Calculated properties

We ran MACE-MPA-0 (machine-learned potential) on HfZrZn4 (Immm) and found that its average volume per atom is 17 Å3/atom. We ran PET-MAD-S 1.6 (machine-learned potential) on CdSnAs2 (cadmium tin diarsenide) (Ama2) (-0.75% biaxial strain parallel to (001)) and found that its average volume per atom is 28 Å3/atom. When CrSbS2 (C2/m) is calculated with HSE12s, the average volume per atom is 21 Å3/atom. When ordered Zn0.25Hg0.75S0.5Se0.5 (Fmm2) is calculated with DFT (r2SCAN), the average volume per atom is 26 Å3/atom. We ran DFT (r2SCAN) on Cu2ZnZrSe4 (C2) and found that its average volume per atom is 23 Å3/atom. When In2AuAg3Ba3 (Cm) (-1% biaxial strain parallel to (100)) is calculated with PET-OMat-S (machine-learned potential), the average volume per atom is 31 Å3/atom. When Nb2WS4Se2 (P-6m2) is calculated with rev-vdW-DF2, the average volume per atom is 20 Å3/atom. We ran DFT (PBEsol) on HgLi2GeS3Se (Cm) and found that its average volume per atom is 22 Å3/atom. When PtV4 (Fmmm) (pressure: 12 GPa) is calculated with MACE-MPA-0 (machine-learned potential), the average volume per atom is 13 Å3/atom. We ran SevenNet-l3i5 (machine-learned potential) on PdPtCoY4 (P2/m) and found that its average volume per atom is 24 Å3/atom. When AlCr (Pm-3m) is calculated with DFT (r2SCAN), the average volume per atom is 15 Å3/atom. We ran DFT (PBEsol) on Cr2Sr2O5 (Pmmm) and found that its average volume per atom is 12 Å3/atom. We ran hybrid DFT (HSE06) on TaAg3SSe3 (R3m) (+1% biaxial strain parallel to (11-20)) and found that its average volume per atom is 31 Å3/atom. We ran DFT (PBEsol) on Ni8Pt2Co (C2/m) and found that its average volume per atom is 11 Å3/atom. We ran CHGNet 0.3.0+D3(BJ) (machine-learned potential) on beta-GaS (P63/mmc) (remark: doubtful: it relaxed to a cell whose proportions differ from the given one's by over 8%) and found that its average volume per atom is 21 Å3/atom. Experiment gives it a volume of 21.57 Å³/atom (diffraction). We ran optPBE-vdW on LaBiO2Te (P21/m) and found that its average volume per atom is 24 Å3/atom. When Cu3CdHfO6 (R3m) is calculated with DFT (r2SCAN), the average volume per atom is 13 Å3/atom. We ran PET-MAD-S 1.6+D3(BJ) (machine-learned potential) on CH4 (I-43m) (at 1 GPa) and found that its average volume per atom is 8 Å3/atom. We ran r2SCAN+D3(BJ) on Sn2TiS2Te2Se2 (C2/m) (-1% biaxial strain parallel to (100)) and found that its average volume per atom is 26 Å3/atom. When Mn3Sr2Sb2O2 (I4/mmm) (ferromagnetically ordered) is calculated with DFT (PBEsol), the average volume per atom is 18 Å3/atom. When Ir7Cu (Fm-3m) (-3% biaxial strain parallel to (001)) is calculated with GFN1-xTB (tight binding), the average volume per atom is 15 Å3/atom. When NaCl-type mercury(II) sulfide is calculated with rev-vdW-DF2, the average volume per atom is 21 Å3/atom. Experimentally, HgS (F-43m) has a volume of 25.05 Å³/atom (diffraction). When 9R-zinc monosulfide is calculated with PET-OMat-S (machine-learned potential), the average volume per atom is 20 Å3/atom. Experiment gives ZnS (10-layer polytype, P63mc) a volume of 19.76 Å³/atom (diffraction). When PN2Cl5 (P1) is calculated with HSE06+D3, the average volume per atom is 29 Å3/atom.